{"compound": "NiPtGe2", "space_group": "P2_1/m", "system": "(010) facet, 3.6 Å slab", "method": "PET-MAD-S 1.6 (machine-learned potential)", "E_surf [J m⁻²]": 1.03}
{"compound": "AgNi", "space_group": "Pm-3m", "system": "(110) facet, 8.5 Å slab", "method": "DFT-PBE", "remark": "doubtful: it includes the strain energy of another functional's geometry", "E_surf [J m⁻²]": 1.24}
{"compound": "Sn3ZnO4", "space_group": "Amm2", "system": "sheet, 2 layers", "method": "PBE+D3(BJ)", "remark": "doubtful", "ionization potential (IP) [eV]": 4.84}
{"compound": "AlInSc2N4", "space_group": "Pmmm", "system": "neutral In on the Sc site (InSc), 32-atom simulation cell, with respect to the elemental phases", "method": "revPBE", "remark": "doubtful: it includes the strain energy of another functional's geometry", "formation energy [eV]": 4.57}
{"compound": "hexagonal zinc selenide", "system": "(10-10) facet, 6.9 Å slab", "method": "HSE06@PBE", "ionization potential (IP) [eV]": 6.34, "lab value": "ZnSe (phase not stated): ionisation energy 6.82 eV (photothreshold)"}
{"compound": "TiMoSi2", "space_group": "P21/m", "system": "(110) surface, 9.2 Å film", "method": "optB88-vdW", "DOS near E_F (about ±0.2 eV) [states/eV per atom]": 0.619}
{"compound": "GaInS2", "space_group": "Pmn2_1", "system": "(100) facet, 5.7 Å slab", "method": "DFT-r2SCAN", "theoretical E_g [eV]": 1.57}
{"compound": "AlCuTi2", "space_group": "Pmmm", "system": "(110) facet, 4.7 Å slab", "method": "DFT-PBE", "average nearest-neighbor distance [angstrom]": 2.597, "film thickness (nucleus to nucleus) [angstrom]": 3.306, "smallest interatomic separation [angstrom]": 2.537}
{"compound": "beryllium chloride", "space_group": "P-3m1", "system": "free-standing 2D crystal, 1L", "method": "LDA (VWN)", "theoretical minimum vertical band gap [eV]": 6.153}
{"compound": "germanium diselenide", "space_group": "Fdd2", "method": "MACE-MPA-0 (machine-learned potential)", "heat of formation [eV per atom]": -0.28, "lab value": "GeSe2 (P21/c): formation enthalpy -102 kJ/mol (by combustion calorimetry in fluorine)"}
{"compound": "carbon", "space_group": "R-3", "system": "(10-11) facet, 13.4 Å film with H-terminated surfaces", "method": "HSE06@PBE", "theoretical minimum vertical band gap [eV]": 4.978, "lab value": "bulk C (diamond, Fd-3m): smallest direct gap 7.3 eV (298 K)"}
{"compound": "BaN2", "space_group": "C2/c", "system": "C substituting for N, 1 in 16", "method": "MACE-MPA-0 (machine-learned potential)", "substitutional energy [eV]": 0.07}